DFT results

Within SCAN+rVV10, orthorhombic Ba₃N (barium nitride) (Cmme) is found to have a volume of 41.0 Å³ per atom. Measurements on BaC2 (I4/mmm) find a highest zone-centre phonon of 1832 cm⁻¹ (powder). monoclinic barium carbide (C2/m) was studied in PET-OMAD-S (machine-learned potential) (remark: without LO-TO splitting), where its highest zone-center phonon equals 1845 cm⁻¹. tetragonal Cr-Mn-Al compound CrMnAl (I4mm) was studied in LAK, where its density of states within about 0.2 eV of the Fermi level equals 0.557 states/eV per atom and its mean Fermi velocity equals 3.154 10⁵ m/s. trigonal HgGe₃C₂ (P3m1) was studied in SCAN, where its density of states within about 0.2 eV of the Fermi level equals 0.275 states/eV per atom. Within r2SCAN, CaSn2Te3 (P-3m1) (-1% biaxial strain in the (0001) plane) is found to have a volume of 32.5 Å³ per atom. Within AM05, monoclinic Ru-Ir-Co compound RuIr₃Co₄ (C2/m) (parallel spin alignment) is found to have a magnetic moment of 0.65 μB per atom. Within r2SCAN0, Ge6SnTe8 (R-3) (+0.75% shear strain between [11-20] and [0001]) is found to have a calculated band gap of 0.90 eV. Measurements on unstrained MoSi2 (I4/mmm) find a volume of 13.42 Å³/atom (diffraction). C40 molybdenum disilicide (under uniaxial strain of -1.5% in the [112̄0] direction) was studied in PET-MAD-S 1.6 (machine-learned potential), where its volume equals 13.1 Å³ per atom. monoclinic ordered MgHf₀.₅Zr₀.₅N₂ (P2/m) was studied in GLLB-SC, where its hole mass (harmonic mean over directions) equals 0.572 m_e. monoclinic MnBGe (P2₁/m) was studied in HISS, where its volume equals 10.4 Å³ per atom. Within r2SCAN, orthorhombic ordered Mg₀.₂₅Hg₀.₇₅S₀.₂₅Te₀.₇₅ (Pmm2) is found to have a volume of 32.1 Å³ per atom. rhombohedral Co-Ni-Ag-In compound Co₃Ni₂AgIn₂ (R3m) (cell parameters taken from Pd₃Ni₂AgIn₂) was studied in r2SCAN+rVV10, where its density of states within about 0.2 eV of the Fermi level equals 0.700 states/eV per atom, its spin polarisation near the Fermi level equals -56.57 % and its largest spin moment on one atom equals 1.921 μB. Within PET-OMat-S (machine-learned potential), trigonal ordered Mg₀.₂₅Hg₀.₇₅Se₀.₅Te₀.₅ (P3m1) is found to have an elastic constant C44 of 10.97 GPa, a Poisson's ratio (Hill average) of 0.343, a longitudinal speed of sound in a polycrystal of 2.878 km/s, a transverse speed of sound in a polycrystal of 1.406 km/s and an elastic Debye temperature of 146.3 K. In the lab, LiH (Fm-3m) shows a shear modulus of 36 GPa (isotropic average of measured elastic constants), a Young's modulus of 76 GPa (polycrystal, 298 K, 7Li isotope, ultrasound), a C11 of 63.6 GPa (single crystal, ultrasonic sound velocity), a C12 of 14.9 GPa (298 K, adiabatic, 7Li isotope) and a C44 of 46.2 GPa (NaCl type, single crystal, 298 K, 7Li isotope, ultrasonic). Within WC, B1 lithium hydride is found to have a shear modulus (Hill average) of 46.30 GPa, a Young's modulus (Hill average) of 98.88 GPa, an elastic constant C11 of 91.69 GPa, an elastic constant C12 of 11.36 GPa and an elastic constant C44 of 50.91 GPa. Within PBEsol, trigonal Co₃Pd₂Ge₃ (cobalt palladium germanide) (P3m1) (cell parameters taken from Co₃Pd₂Ni₃) is found to have a density of states within about 0.2 eV of the Fermi level of 0.884 states/eV per atom, a spin polarisation near the Fermi level of -20.42 % and a largest spin moment on one atom of 1.205 μB. orthorhombic Co-Ag-Cu compound Co₃AgCu₄ (Pmm2) was studied in LDA, where its calculated band gap equals 0.00 eV. SrPbMgH6 (P3m1) was studied in r2SCAN, where its volume equals 12.4 Å³ per atom. CdBH5 (C2/c) was studied in SevenNet-l3i5 (machine-learned potential), where its lowest optical phonon at the zone centre (negative if imaginary) equals 41.08 cm⁻¹. cubic BaPbScTiO₆ (F4̄3m) was studied in SevenNet-l3i5 (machine-learned potential), where its volume equals 13.6 Å³ per atom. Within PET-OMat-S+D3(BJ) (machine-learned potential), monoclinic CBr₃F₃Ge (C2/m) (at 2 gigapascals) is found to have a volume of 21.1 Å³ per atom. monoclinic Y₅Ge₂O₁₂ (C2/m) was studied in MS-B86bl (remark: doubtful: it includes the strain energy of another functional's geometry), where its formation energy equals -2.83 eV per atom. Within HSE06, rhombohedral HgMoF₆ (mercury molybdenum fluoride) (R3̄m) is found to have a calculated smallest direct gap of 0.770 eV. tetragonal strontium orthosilicate (I4/mmm) was studied in PBEsol (remark: without LO-TO splitting), where its highest zone-center phonon equals 611 cm⁻¹. Within r2SCAN+SOC, tetragonal W-Ru-Cu compound WRuCu (I4mm) is found to have a calculated band gap of 0.00 eV.